Compound  Space group  Functional  Remark  Volume [Å³/atom]  experiment
Co4NiAl3  Cmmm, No. 65  EAM (force field)  -  11.2  -
Zr4Pt4Si3Ge  Pm  PBEsol  -  16.3  -
Y2Pd2Si  C2/m, No. 12  PET-OMat-S (machine-learned potential)  -  20.4  -
Hf5NbB4  P4/m, No. 83  mBEEF  -  13.9  -
Sc3Cu2AgSe6  P-31m  r2SCAN  -  20.2  -
Al4SnSiSe2  I-4, No. 82  HSE06  -  25.0  -
TeP2O6Cl2  P-3, No. 147  rev-vdW-DF2  -  19.5  -
ScAgSnS3  Cmcm, No. 63  MACE-MPA-0 (machine-learned potential)  -  23.2  -
PdRhRu12  P2/m, No. 10  HSE06  -  13.4  -
RbCaCO3F  P-6m2, No. 187  SevenNet-0 (machine-learned potential)  -  15.7  RbCaCO3F (P-62m): volume = 15.51 Å³/atom (293 K, diffraction)
CaNi3CuAg  Amm2, No. 38  r2SCAN  -  14.9  -
TiTaPt2AlCu3  Pmm2, No. 25  r2SCAN  -  14.3  -
Ba4C4BrCl  C2  vdW-DF-cx  -  25.8  -
rubidium germyl  P2_1/m, No. 11  GAM  -  20.3  -
TiV5Cr2  I4/mmm  HISS  -  12.8  -
caesium iodate  Pmn2_1, No. 31  r2SCAN  -  20.5  CsIO3 (R3m): volume = 20.37 Å³/atom (296 K, diffraction)
CsCl-type zirconium cobalt  -  r2SCAN  not the ground state  16.5  volume = 16.29 Å³/atom (diffraction)
NdCoSb2  P4/nmm, No. 129  PBEsol  -  22.3  -
Hg6ZnCd5Se4Te8  Fmm2, No. 42  r2SCAN  -  32.6  -
Ta2Ni3Al  P6_3/mmc, No. 194  r2SCAN  -  13.2  -
Co2Ni2Cu3  C2/m  PET-OMat-S (machine-learned potential)  -  11.2  -
calcium dioxide  Pna2_1, No. 33  MACE-MPA-0 (machine-learned potential)  -  12.8  -
CsRbMn2Br6  P-6m2, No. 187  SOGGA  not the ground state  30.6  -
MnPtNi4  P2/m, No. 10  r2SCAN  -  11.9  -
Cu3AgCd2I8  C2, No. 5  PET-OMat-S (machine-learned potential)  -  35.6  -
Mg2TiAu3  P4/mmm  CHGNet 0.3.0 (machine-learned potential)  -  17.8  -
LiAs  P21/c  PBEsol  -  17.7  volume = 18.01 Å³/atom (diffraction)
La4Po3Te  Pm-3m, No. 221  BEEF-vdW  -  36.7  -
IrNi5Zn4  P4/mmm  MACE-MPA-0 (machine-learned potential)  -  12.2  -
Nb3W3Mo2  Immm, No. 71  PET-OMat-S (machine-learned potential)  -  16.7  -
Sr3ZnIn  Cmcm, No. 63  PET-MAD-S 1.6 (machine-learned potential)  -  36.5  -
Ba2VO4  I4/mmm, No. 139  SevenNet-l3i5 (machine-learned potential)  -  15.9  -